Simulation summary

Task: estimate the hybrid DFT (HSE06) result for hexagonal Ta7Cu3O19 in P63/m.
Answer: calculated bandgap 2.46 eV

Q: What does hybrid DFT (HSE06) give for double perovskite AuBiCs2Br6?
A: The calculated bandgap is 0.85 eV.

Task: estimate the DD-r2SCANH with spin-orbit coupling result for trigonal calcium metatantalate (CaTa2O6) in P-3.
Answer: calculated bandgap 7.01 eV
In experiments on CaTa2O6 (phase not stated), the band gap is 4.0 eV.

Q: What does DFT (r2SCAN) give for AgVS2 in P-6m2?
A: The calculated bandgap is 0.18 eV.

Q: What does hybrid DFT (HSE06) give for WB2Se2S2 in P3m1?
A: The calculated bandgap is 1.98 eV.

Task: estimate the G0W0 with spin-orbit coupling result for Cs2LiVO4 in Pmn21.
Answer: calculated bandgap 6.62 eV
In experiments on Cs2LiVO4 (Cmc21), the optical gap is 3.7 eV (at an unstated temperature, by diffuse reflectance, on a polycrystalline sample).

Q: What does hybrid DFT (HSE06) give for monoclinic BeCN2 in Cm?
A: The calculated bandgap is 3.87 eV.

Q: What does r2SCAN+rVV10 give for orthorhombic ZnNa2Se2 in Cmc21?
A: The calculated bandgap is 2.12 eV.
In experiments on ZnNa2Se2 (Ibam), the band gap is 2.9 eV (powder, diffuse reflectance).